[PBEsol] Ti3VO8 in Cm, monoclinic, (001) biaxial strain, ε∥ = -3%, ε⊥ = 0: magnetic moment = 0.08 μ_B/atom
[PW91] FeCoNi2 in Cmmm, orthorhombic, using the FeCoPt2 cell parameters: magnetic moment = 1.55 μ_B/atom
[LDA] PbVO3 in P4mm, spins alternating (110) planes: magnetic moment = 0.00 μ_B/atom
[PBE+U] rutile nickel fluoride: magnetic moment = 0.00 μ_B/atom
[PBE+U] Eu2AlGe3 in Pnma, orthorhombic: magnetic moment = 2.35 μ_B/atom
[r²SCAN] Ba3Mn2O7 in I4/mmm: magnetic moment = 0.52 μ_B/atom
[LDA] antiperovskite Mn3PdN (remark: not the ground state): magnetic moment = 1.57 μ_B/atom
[r²SCAN] Cs2FeGaS4 in C2, monoclinic, +1.5% (001) biaxial strain: magnetic moment = 0.00 μ_B/atom
[PBE] Sr2RuSnO6 in I4/m, +1.5% uniaxial strain along [110], other dimensions held (remark: not the ground state): magnetic moment = 0.20 μ_B/atom
[PBE+U] Ba2GdBiO6 in Fm-3m: magnetic moment = 0.70 μ_B/atom
[PBE0] ZnFe2HfO6 in R3, rhombohedral, [0001], [11-20] shear strain component = +2.25%: magnetic moment = 0.00 μ_B/atom
[LDA] MoMnP2 in P-3m1: magnetic moment = 0.35 μ_B/atom
[PBE] kesterite copper manganese tin sulfide: magnetic moment = 0.62 μ_B/atom; vs measured: Cu2MnSnS4 (I-42m): saturation moment per atom = 0.5875 μB (in a saturating field, 1.4 K, vibrating-sample magnetometry)
[vdW-DF2] CrNbS2Se2 in P2/m, monoclinic, +2.4% [010] uniaxial strain, lateral dimensions fixed: magnetic moment = 0.44 μ_B/atom
[PBE] Mn3SSe2 in C2/m, +1.5% biaxial strain in the (010) plane: magnetic moment = 0.00 μ_B/atom
[PBE] TiVO4 in Cmmm, orthorhombic, -0.8% (100) biaxial strain: magnetic moment = 0.17 μ_B/atom